First-principles data

LAK predicts that BaNa6As (space group R-3m, #166) has a density of states within about 0.2 eV of the Fermi level of 0.430 states/eV per atom. PBEsol predicts that Pb2FeTaO6 (space group Pmm2) (+2% uniaxial strain along [001], other dimensions held) (remark: not the ground state) has a density of states within about 0.2 eV of the Fermi level of 0.295 states/eV per atom, a spin polarisation near the Fermi level of -50.41 %, a largest spin moment on one atom of 3.458 μB, an energy relative to the unstrained cell of 2.340 meV/atom and a uniaxial stress, positive in tension of 3.087 GPa. In the lab, unstrained Pb2FeTaO6 (alloy, R3m) shows an ordered moment of 3.08 μB (for Fe, 10 K, neutron powder diffraction).